First-principles data

| compound | space group | case | method | average volume per atom [Å^3/atom] | experimental value |
|---|---|---|---|---|---|
| sodium palladium carbide (Na2PdC2) | No. 164 | -2.4% uniaxial strain along [0001] | LDA | 16.8 | - |
| Hf3CN2 | No. 189 | - | r²SCAN+D3(BJ)-ATM | 12.2 | - |
| ordered Sc3ZnAl0.5In1.5 | No. 107 | - | r2SCAN | 20.5 | - |
| chalcopyrite AgAlSe2 | - | - | LDA | 23.8 | volume 23.83 Å³/atom (diffraction) |